First-principles data

| crystal | space group | system | functional | remark | enthalpy of formation [eV atom⁻¹] | experiment |
|---|---|---|---|---|---|---|
| NbTiN2 | Pmc21 | - | DFT-LDA | doubtful: it includes the strain energy of another functional's geometry | -1.93 | - |
| Nb4InGa | C2/m | - | MS-B86bl | - | -0.11 | - |
| Ba3CaIr2Ag2N2 | Fmmm | - | DFT (PBEsol) | - | -0.48 | - |
| Mg2NiCu3 | R-3m | - | revTPSS | doubtful: it includes the strain energy of another functional's geometry | -0.11 | - |
| W2Nb2CN3 | Amm2 | - | BEEF-vdW | doubtful: it includes the strain energy of another functional's geometry | -0.61 | - |
| Sr2SnO4 | P21/m | - | DFT (PBEsol) | - | -2.28 | - |
| AgCu5 | Pmmm | - | HSE06 hybrid DFT | - | 0.04 | - |
| Hf5NbPd2 | I4/mmm | - | r2SCAN meta-GGA | - | -0.34 | - |
| YScCu2O2Te2 | P4mm | - | r2SCAN meta-GGA | - | -1.92 | - |
| CaHfTiPt2 | I-4m2 | - | r2SCAN+SOC | - | -0.91 | - |
| V2AlC | R-3m | - | HSE06 hybrid DFT | doubtful: it includes the strain energy of another functional's geometry | -0.54 | V2AlC (P63/mmc): formation enthalpy = -188 kJ/mol (give or take 0.037, at 298 K, from a reaction's equilibrium temperature) |
| K4SSe | P4/mmm | - | r2SCAN meta-GGA | - | -1.28 | - |
| MgScB4 | Pmmm | SL with (m, n) = (1, 1) | PET-MAD-S 1.6 (machine-learned potential) | - | -0.57 | - |
| Zr6RhNi | Pm-3 | - | HSE06 hybrid DFT | - | -0.17 | - |
| RaAuTeF | P4/nmm | - | DFT (PBEsol) | - | -1.83 | - |
| Au3Zn | P63/mmc | - | r2SCAN meta-GGA | - | -0.12 | - |